{"formula": "Mg₄S₇SeZn₄", "sg": "Pm", "case": "Cl(S) (site 5 of 7), site fraction 1/14", "xc": "r2SCAN", "a [Å]": 6.885, "lattice parameter b [Å]": 3.933, "cell length c [Å]": 12.87, "⟨d⟩ from the doped site to its 4 NNs [Å]": 2.829, "relative change in mean atomic volume [%]": 1.283}
{"formula": "Co₄Sb₂Sc", "sg": "P4₂/mnm", "case": "Nb(Sc), site fraction 1/4", "xc": "r2SCAN", "a [Å]": 7.225, "cell length c [Å]": 4.149, "⟨d⟩ from the doped site to its 18 NNs [Å]": 3.176, "relative change in mean atomic volume [%]": -1.146}
{"formula": "Ca₃Co₄Si₄", "sg": "I4̄2m", "xc": "r2SCAN", "a [Å]": 7.084, "cell length c [Å]": 7.085}
{"formula": "CBiO3", "sg": "R-3m", "xc": "HSE06+D3", "a [Å]": 5.049, "cell length c [Å]": 18.82, "volumetric mass density [g/cm3]": 6.451, "nearest-neighbor distance averaged over all atoms [Å]": 1.530, "mean interlayer distance [Å]": 6.273}
{"formula": "molybdenum mononitride", "sg": "P31c", "xc": "PBEsol", "a [Å]": 5.684, "cell length c [Å]": 5.620}
{"formula": "Au₂Ti", "sg": "I4/mmm", "case": "Ge(Ti), site fraction 1/9", "xc": "r2SCAN", "a [Å]": 3.448, "cell length c [Å]": 8.580, "⟨d⟩ from the doped site to its 10 NNs [Å]": 2.840, "relative change in mean atomic volume [%]": 0.752}
{"formula": "CuKTe", "sg": "P6₃/mmc", "experimental value": "a = 4.46 Å", "xc": "HSE06", "a [Å]": 4.481, "cell length c [Å]": 10.11, "volumetric mass density [g/cm3]": 4.348, "nearest-neighbor distance averaged over all atoms [Å]": 2.930, "shortest interatomic distance d_min [Å]": 2.587}
{"formula": "BaS₄SrTi", "sg": "P2₁/m", "case": "Bi(Sr), site fraction 1/4", "xc": "r2SCAN", "a [Å]": 6.813, "lattice parameter b [Å]": 6.854, "cell length c [Å]": 8.754, "⟨d⟩ from the doped site to its 6 NNs [Å]": 3.101, "relative change in mean atomic volume [%]": 0.880}
{"formula": "CoAgAl2", "sg": "Fm-3m", "xc": "r2SCAN", "a [Å]": 6.011, "volumetric mass density [g/cm3]": 6.752, "nearest-neighbor distance averaged over all atoms [Å]": 2.603, "shortest interatomic distance d_min [Å]": 2.603}
{"formula": "Cd₂KNaSb₂", "sg": "P3̄m1", "case": "Sr(K), site fraction 1/4", "xc": "r2SCAN", "a [Å]": 4.920, "cell length c [Å]": 8.353, "⟨d⟩ from the doped site to its 6 NNs [Å]": 3.548, "relative change in mean atomic volume [%]": -3.538}
{"formula": "GaMgRh", "sg": "P31m", "xc": "r2SCAN", "a [Å]": 6.446, "cell length c [Å]": 4.038}
{"formula": "K3Pt2O4", "sg": "Cmcm", "experimental value": "a = 6.15, b = 9.26, c = 11.51 Å (diffraction, on the paper's own axes)", "xc": "r2SCAN", "a [Å]": 6.052, "lattice parameter b [Å]": 9.231, "cell length c [Å]": 11.62}
{"formula": "CrMo₂N₄Nb", "sg": "P3m1", "case": "F(N) (next to 6 Mo), site fraction 1/16", "xc": "r2SCAN", "a [Å]": 2.844, "cell length c [Å]": 11.30, "⟨d⟩ from the doped site to its 6 NNs [Å]": 2.360, "relative change in mean atomic volume [%]": 2.150}
{"formula": "Fe₂MoV₅", "sg": "I4/mmm", "xc": "r2SCAN", "a [Å]": 5.865, "cell length c [Å]": 5.848}
{"formula": "IrSn", "sg": "P-3m1", "case": "Fe substituting for Sn, 1 in 18", "xc": "r2SCAN", "a [Å]": 3.970, "cell length c [Å]": 5.634, "⟨d⟩ from the doped site to its 6 NNs [Å]": 2.588, "relative change in mean atomic volume [%]": -0.943}
{"formula": "CoRh₄", "sg": "I4/m", "xc": "PBEsol", "a [Å]": 5.897, "cell length c [Å]": 3.728}
{"formula": "AlBa₃O₅", "sg": "I4/mcm", "case": "Pb(Al), site fraction 1/8", "xc": "r2SCAN", "a [Å]": 7.234, "cell length c [Å]": 11.80, "⟨d⟩ from the doped site to its 4 NNs [Å]": 2.034, "relative change in mean atomic volume [%]": 1.411}
{"formula": "Co₂MnSn", "sg": "Fm3̄m", "case": "Pb(Sn), site fraction 1/8", "xc": "r2SCAN", "a [Å]": 5.966, "⟨d⟩ from the doped site to its 8 NNs [Å]": 2.615, "relative change in mean atomic volume [%]": 0.798}
{"formula": "cubic CaMn₇O₁₂", "xc": "r2SCAN", "remark": "not the ground state", "a [Å]": 7.358}
{"formula": "Hf₄N₅", "sg": "I4/m", "case": "C(N) (4-fold site), site fraction 1/20", "xc": "r2SCAN", "a [Å]": 7.205, "cell length c [Å]": 4.396, "⟨d⟩ from the doped site to its 4 NNs [Å]": 2.195, "relative change in mean atomic volume [%]": 1.007}
{"formula": "GaInS₅Te", "sg": "P1", "xc": "r2SCAN", "remark": "doubtful: two programs disagree under PBEsol", "a [Å]": 6.550, "cell length c [Å]": 6.883, "average distance from Ga to its 4 nearest neighbors [Å]": 2.288}
{"formula": "Pb₇S₂Se₃Te₂", "sg": "P1̄", "case": "Sb(Se) (site 1 of 2), site fraction 1/6", "xc": "r2SCAN", "a [Å]": 4.388, "lattice parameter b [Å]": 7.661, "cell length c [Å]": 13.26, "⟨d⟩ from the doped site to its 6 NNs [Å]": 3.125, "relative change in mean atomic volume [%]": 0.710}
{"formula": "Cu3GaAl2Se6", "sg": "C2", "xc": "r2SCAN", "a [Å]": 7.922, "lattice parameter b [Å]": 11.06, "cell length c [Å]": 12.52}
{"formula": "strontium gallate", "sg": "Ama2", "xc": "r2SCAN", "a [Å]": 8.590, "lattice parameter b [Å]": 8.982, "cell length c [Å]": 5.317}